Calculations on NbWMo2S8 (P3m1) with GFN1-xTB (tight binding) yield a minimum optical phonon frequency ω$_{min}$ at the Γ point (imaginary modes negative) of 11.67 cm⁻¹. With PET-OMat-S (machine-learned potential), we obtain for Cd$_2$STe (P-4m2) a minimum optical phonon frequency ω$_{min}$ at the Γ point (imaginary modes negative) of 42.81 cm⁻¹. With rigid-ion Morse (force field), we obtain for Ba$_2$SnTiO$_6$ (Fm-3m) ((001) in-plane biaxial strain of +1%) a minimum optical phonon frequency ω$_{min}$ at the Γ point (imaginary modes negative) of 122.4 cm⁻¹. With SevenNet-0 (machine-learned potential), we obtain for Cu2NiTe3 (P-6m2) a minimum optical phonon frequency ω$_{min}$ at the Γ point (imaginary modes negative) of -104.1 cm⁻¹. Calculations on MnFe (P4/mmm) ((100) in-plane biaxial strain of -1.5%) with LDA (remark: doubtful) yield a minimum optical phonon frequency ω$_{min}$ at the Γ point (imaginary modes negative) of 181.9 cm⁻¹. Calculations on Ti2SiGe (C2/m) (+2.4% biaxial strain in the (001) plane) with PET-MAD-S 1.6 (machine-learned potential) yield a minimum optical phonon frequency ω$_{min}$ at the Γ point (imaginary modes negative) of 89.41 cm⁻¹. With PET-OMat-S (machine-learned potential), we obtain for WMoN$_2$ (P6$_3$/mmc) ((0001) in-plane biaxial strain of +0.75%) a minimum optical phonon frequency ω$_{min}$ at the Γ point (imaginary modes negative) of 75.25 cm⁻¹. Calculations on Ca$_2$GaIn (Amm2) with PET-OMAD-S (machine-learned potential) yield a minimum optical phonon frequency ω$_{min}$ at the Γ point (imaginary modes negative) of 84.42 cm⁻¹. With SevenNet-0 (machine-learned potential), we obtain for TiCr$_2$Ta$_3$C$_6$ (P3) a minimum optical phonon frequency ω$_{min}$ at the Γ point (imaginary modes negative) of 80.04 cm⁻¹. With PBEsol, we obtain for rhombohedral BTO a minimum optical phonon frequency ω$_{min}$ at the Γ point (imaginary modes negative) of 163.4 cm⁻¹, a mean high-frequency relative permittivity of 6.089, an isotropically averaged refractive index n(λ → ∞) of 2.468 and a double refraction (n$_e$ − n$_o$) of -0.083. As measured, BaTiO3 (P4mm) has a refractive index of 2.4 (average) and a size of the birefringence of 0.07 (single crystal). As measured, BaTiO3 (tetragonal perovskite, P4mm) has an electronic permittivity of 5.3 (single crystal, ellipsometry). Calculations on tetragonal STO with r²SCAN yield a minimum optical phonon frequency ω$_{min}$ at the Γ point (imaginary modes negative) of -86.24 cm⁻¹. With PBE, we obtain for L10 PtZn (P4/mmm) a minimum optical phonon frequency ω$_{min}$ at the Γ point (imaginary modes negative) of 147.8 cm⁻¹. With GFN1-xTB (tight binding), we obtain for SiGe (P-3m1) (-1.2% biaxial strain in the (0001) plane) a minimum optical phonon frequency ω$_{min}$ at the Γ point (imaginary modes negative) of 46.44 cm⁻¹. With PBE, we obtain for S (P3121) (remark: doubtful: it relaxed to a cell whose proportions differ from the given one's by over 8%) a minimum optical phonon frequency ω$_{min}$ at the Γ point (imaginary modes negative) of 54.78 cm⁻¹. With PET-OMAD-S (machine-learned potential), we obtain for hcp Pd (P63/mmc) (-1% biaxial strain in the (10-10) plane) a minimum optical phonon frequency ω$_{min}$ at the Γ point (imaginary modes negative) of 73.26 cm⁻¹. Calculations on In$_2$GaN$_3$ (Imm2) with PET-OMAD-S+D3(BJ) (machine-learned potential) yield a minimum optical phonon frequency ω$_{min}$ at the Γ point (imaginary modes negative) of 100.0 cm⁻¹. Calculations on Pt2NBr (P-4m2) with PET-OMAD-S (machine-learned potential) yield a minimum optical phonon frequency ω$_{min}$ at the Γ point (imaginary modes negative) of 98.72 cm⁻¹. Calculations on B20 cobalt monosilicide (P2$_1$3) ((001) in-plane biaxial strain of +1.2%) with GFN1-xTB (tight binding) yield a minimum optical phonon frequency ω$_{min}$ at the Γ point (imaginary modes negative) of 159.9 cm⁻¹. Calculations on zinc blende indium phosphide (F-43m) ((001) in-plane biaxial strain of -3%) with LDA yield a minimum optical phonon frequency ω$_{min}$ at the Γ point (imaginary modes negative) of 313.8 cm⁻¹. Calculations on InGaAl₄Sb₆ (P3m1) with PET-OMat-S (machine-learned potential) yield a minimum optical phonon frequency ω$_{min}$ at the Γ point (imaginary modes negative) of 26.66 cm⁻¹. With PBEsol, we obtain for chalcopyrite cadmium tin phosphide (I-42d) a minimum optical phonon frequency ω$_{min}$ at the Γ point (imaginary modes negative) of 56.20 cm⁻¹. With PBEsol, we obtain for Pt$_2$BeGe (Fm-3m) a minimum optical phonon frequency ω$_{min}$ at the Γ point (imaginary modes negative) of 90.91 cm⁻¹. With PBE, we obtain for beta-tin silicon (I4$_1$/amd) (+1.5% axial strain in the [110] direction) a minimum optical phonon frequency ω$_{min}$ at the Γ point (imaginary modes negative) of 137.2 cm⁻¹. Calculations on CuZnS$_2$ (P3m1) with PET-MAD-S 1.6 (machine-learned potential) yield a minimum optical phonon frequency ω$_{min}$ at the Γ point (imaginary modes negative) of 72.89 cm⁻¹. With PET-MAD-S 1.6 (machine-learned potential), we obtain for TaTi$_3$Si$_4$ (Pmmm) a minimum optical phonon frequency ω$_{min}$ at the Γ point (imaginary modes negative) of 45.49 cm⁻¹. Calculations on CrMnS$_4$ (Cmmm) with PET-OMat-S (machine-learned potential) (remark: not the ground state) yield a minimum optical phonon frequency ω$_{min}$ at the Γ point (imaginary modes negative) of -160.4 cm⁻¹. Calculations on Sc$_5$Al$_2$As$_7$ (C2/m) with SevenNet-l3i5 (machine-learned potential) yield a minimum optical phonon frequency ω$_{min}$ at the Γ point (imaginary modes negative) of 80.22 cm⁻¹. With MACE-MPA-0 (machine-learned potential), we obtain for LaAl$_2$NbO$_7$ (Cmcm) a minimum optical phonon frequency ω$_{min}$ at the Γ point (imaginary modes negative) of -162.5 cm⁻¹. With CHGNet 0.3.0 (machine-learned potential), we obtain for CuAu-type NaBi a minimum optical phonon frequency ω$_{min}$ at the Γ point (imaginary modes negative) of 62.07 cm⁻¹. With MACE-MPA-0 (machine-learned potential), we obtain for WNbCo6 (P-6m2) a minimum optical phonon frequency ω$_{min}$ at the Γ point (imaginary modes negative) of 107.1 cm⁻¹. Calculations on InAlPAs (P3m1) with revPBE+D3(BJ) yield a minimum optical phonon frequency ω$_{min}$ at the Γ point (imaginary modes negative) of 58.03 cm⁻¹. With PBE, we obtain for L12 yttrium trialuminide a minimum optical phonon frequency ω$_{min}$ at the Γ point (imaginary modes negative) of 171.5 cm⁻¹.